MoNi₄ (I4/m, #87), -3% biaxial strain in the (001) plane / DFT (PBEsol) / V/N: 11.0 A^3/atom [experimental value: unstrained MoNi4 (I4/m): volume 11.66 Å³/atom (diffraction)]
TiN (P6₃/mmc, #194), started as wurtzite / DFT (r2SCAN) / N(E) within ~0.2 eV of E_F: 0.479 states/eV per atom / Fermi-surface average of v_F: 4.942 10⁵ m/s / ħω_p (directional average): 5.617 eV / ω_p (basal plane): 5.263 eV / c-axis unscreened plasma energy: 6.264 eV / ρ_0λ averaged over transport directions: 8.620 10⁻¹⁶ Ω m² [experimental value: TiN (Fm-3m): plasma energy 7 eV]
SrMgPtGe₂ (I4̄m2, #119) / DFT (r2SCAN) / N(E) within ~0.2 eV of E_F: 0.312 states/eV per atom
V₆TaMo (P4/mmm, #123) / hybrid DFT (HSE06) / N(E) within ~0.2 eV of E_F: 1.194 states/eV per atom